half-Heusler DyPdBi: calculated and measured properties

Lattice constant a
- calculated, DFT (PBEsol): 6.648 Å
- experiment: 6.634 Å (300 K, powder X-ray diffraction)
- experiment: 6.63 Å (half-Heusler, MgAgAs-type (C1b), powder X-ray diffraction)